DFT results

At the PET-OMat-S (machine-learned potential) level, C1 Nb2 Si2 Y2 (space group C2/m, #12) shows an average volume per atom of 18.8 Å³/atom.
At the LDA level, hexagonal MnNiSi (at 6 GPa) shows an average volume per atom of 10.4 Å³/atom.
At the MS1 level, Au2CuIn (space group I4/mmm) shows an average volume per atom of 16.5 Å³/atom.
When unstrained Cu3 Ti2 (I4/mmm) is measured, the volume is 13.77 Å³/atom (diffraction). According to PBEsol, Cu3 Ti2 (space group I4/mmm, #139) (-0.5% biaxial strain in the (001) plane) has an average volume per atom of 13.3 Å³/atom.
At the PBEsol level, Al1 Lu3 Ru2 (space group P4/mmm, #123) shows an average volume per atom of 19.0 Å³/atom.
According to r2SCAN+rVV10, C16 Co3 Cr1 N1 O14 (space group P21/m, #11) has an average volume per atom of 14.8 Å³/atom.
At the r²SCAN level, Cd3 Hg2 S1 Se3 Te1 (space group Cm, #8) shows an average volume per atom of 29.6 Å³/atom.
At the PBEsol level, Pd1 Pt1 Si1 (space group Amm2, #38) shows an average volume per atom of 14.1 Å³/atom.
At the HSE06 level, As2 Ce1 Pd1 (space group P4/nmm, #129) shows an average volume per atom of 19.4 Å³/atom.
At the AM05 level, LaPdMnGe2 (space group I-4m2) (spins parallel) shows an average volume per atom of 18.8 Å³/atom.
According to PBEsol, Cd1 Hg4 Sn1 Te8 Zn2 (space group Cm, #8) has an average volume per atom of 32.2 Å³/atom.
At the MACE-MPA-0 (machine-learned potential) level, Co2 Ni1 Si5 Ti1 (space group P3m1, #156) (+1.6% uniaxial strain along [11-20]) shows an average volume per atom of 13.7 Å³/atom.
According to HSE06+D3(BJ), AsAt3 (space group R-3) has an average volume per atom of 36.6 Å³/atom.
At the SCAN level, C1 In2 N2 O2 (space group P63/mmc, #194) shows an average volume per atom of 12.5 Å³/atom.
At the GFN1-xTB (tight binding) level, Pb3HgTe4 (space group P4/mmm) shows an average volume per atom of 29.6 Å³/atom.
According to PBEsol, Sc3CuO (space group Cmcm) (+1% uniaxial strain along [100]) has an average volume per atom of 15.7 Å³/atom.
According to HSE06, Li4 Mn1 Te4 (space group I-42m, #121) has an average volume per atom of 28.3 Å³/atom.
According to PBEsol, VMn2Si (space group P4/mmm) (+3% biaxial strain in the (001) plane) has an average volume per atom of 11.4 Å³/atom.
At the PBEsol level, Al3 Fe1 Ru4 (space group P4/mmm, #123) shows an average volume per atom of 13.0 Å³/atom.
In experiments on BiNbO4 (P-1), the volume is 13.55 Å³/atom (diffraction). At the PBEsol level, BiNbO4 (bismuth niobate) (space group Cmc21, #36) shows an average volume per atom of 13.7 Å³/atom.
According to r²SCAN, Al2 Co1 Ir1 (space group P4/mmm, #123) (+3% biaxial strain in the (001) plane) has an average volume per atom of 12.9 Å³/atom.
Experimentally, SiO2 (C2221) has a volume of 15.08 Å³/atom (diffraction). At the HSE06 level, orthorhombic tridymite (silicon dioxide) (space group C2221, #20) shows an average volume per atom of 15.6 Å³/atom.
Experimentally, CaNb2O6 (Pbcn) has a volume of 12.41 Å³/atom (diffraction). At the PBEsol level, CaNb2O6 (calcium metaniobate) (space group P4/mmm, #123) shows an average volume per atom of 13.3 Å³/atom.
According to PET-OMat-S (machine-learned potential), Ga1 La1 Zn1 (space group Imma, #74) has an average volume per atom of 21.6 Å³/atom.